Formula, Space group, Case, Method, Result, experiment
Nb₃Mo₃PtAl, R3, -, PET-OMAD-S (machine-learned potential), incompressibility 203 GPa, -
Al₃P₂As, Imm2, -, PBEsol0, calculated band gap 2.7 eV, -
copper barium tin selenide, Ama2, -2% isotropic strain within the (001) plane, MACE-MPA-0 (machine-learned potential), V/N 27 Å³ per atom, "unstrained BaCu2SnSe4 (Ama2): volume 26.37 Å³/atom (298 K, diffraction)"
Fe₃MnB₂, Fmm2, -, DFT-PBE, calculated band gap 0.0 eV, -
V3InO6, R3, on the lattice of V3GaO6, DFT-PBE, average distance from each atom to its closest neighbor 1.774 Å; avg. NN distance at the In site (3 neighbors) 2.128 Å, -
CdZn₅Te₆, P3m1, -, PET-OMAD-S (machine-learned potential), incompressibility 46 GPa, -
W₂SSe₃, P3m1, "(0001)-plane biaxial strain: +1.5%, cell clamped out of plane", PBE+D3(BJ), calculated minimum direct band gap 1.132 eV, -
BaCu, P6₃/mmc, +2.4% isotropic strain within the (112̄0) plane, DFT-PBE, strain perpendicular to the (112̄0) plane -1.043 %, -